{"compound": "BiInS2", "space_group": "No. 11", "method": "HSE06", "calculated E_g (direct) [eV]": 0.25, "volumetric mass density [g/cm^3]": 6.00, "energy above the convex hull of competing phases [meV/atom]": 24}
{"compound": "Cu2ZnSiTe4", "space_group": "I-4", "method": "an optimally tuned hybrid with spin-orbit coupling", "calculated band gap [eV]": 1.21, "experimental value": "Cu2ZnSiTe4 (stannite, I-42m): band gap = 1.47 eV (300 K, direct)"}
{"compound": "IrB3", "space_group": "No. 194", "system": "(10-10) face", "method": "r2SCAN", "vacuum work function [eV]": 4.72}
{"compound": "Ca2MnNbO6", "space_group": "P-1", "method": "r2SCAN+U", "atomic volume [Å^3/atom]": 11.7}
{"compound": "CaLa2Te4", "space_group": "No. 122", "method": "r2SCAN+rVV10", "atomic volume [Å^3/atom]": 32.0}
{"compound": "BiSb3S6", "space_group": "No. 11", "system": "gap: HSE06, wavelength: 589, thickness: 500", "method": "HSE06 (with r2SCAN's spin-orbit coupling added)", "calculated E_g (with SOC) [eV]": 1.27, "calculated direct–fundamental bandgap difference ΔE_g with spin-orbit coupling (SOC) [eV]": 0.10}
{"compound": "NbPd2", "space_group": "No. 71", "system": "(110) face", "method": "r2SCAN", "vacuum work function [eV]": 4.68}
{"compound": "ScCl3", "space_group": "P-31m", "method": "r2SCAN", "volumetric mass density [g/cm^3]": 2.28, "cohesive energy per atom [eV per atom]": 4.42, "experimental value": "ScCl3 (R-3): cohesive energy = 4.45 eV per atom (heats of formation); ScCl3 (rhombohedral, R-3): density = 2.39 g/cm³ (298 K, X-ray density)"}
{"compound": "L12 TiIr3", "method": "r2SCAN", "atomic volume [Å^3/atom]": 14.3, "experimental value": "volume = 14.21 Å³/atom (diffraction)"}
{"compound": "Sm5Tl4", "space_group": "No. 193", "method": "r2SCAN", "remark": "4f moments left out", "maximum atomic magnetic moment μ_max [μB]": 0.13, "magnetic polarization J [T]": 0.04, "magnitude of the spin polarisation of the Fermi-level density of states [%]": 36, "FM stabilisation energy against the most favourable competing order [meV per magnetic atom]": 8}
{"compound": "CaReB4", "space_group": "No. 55", "method": "r2SCAN", "formation energy from the elements [eV per atom]": -0.44}
{"compound": "Y2CuGe3", "space_group": "No. 69", "system": "dilute solid solution of cobalt", "method": "r2SCAN", "cobalt heat of solution [eV]": -0.18, "enthalpy of dissolution per Co atom at saturation [eV]": 0.44, "misfit volume of Co [Å³]": -0.8}
{"compound": "Mn2Te3O8", "space_group": "C2/c", "method": "r2SCAN+rVV10", "volumetric mass density [g/cm^3]": 5.19, "energy above the convex hull of competing phases [meV/atom]": 34, "cohesive energy per atom [eV per atom]": 4.31}
{"compound": "Na2ZnSe2", "space_group": "No. 72", "method": "r2SCAN+rVV10", "volumetric mass density [g/cm^3]": 3.89, "energy above the convex hull of competing phases [meV/atom]": 9, "cohesive energy per atom [eV per atom]": 2.97}
{"compound": "SrNb4O6", "space_group": "No. 123", "system": "sulfur in an interstitial position", "method": "r2SCAN", "net spin moment change of the simulation cell after inserting one sulfur atom [μB]": 0.00}
{"compound": "ZnGa36N36", "space_group": "No. 156", "system": "NSP calculation", "method": "r2SCAN", "atomic volume [Å^3/atom]": 11.5}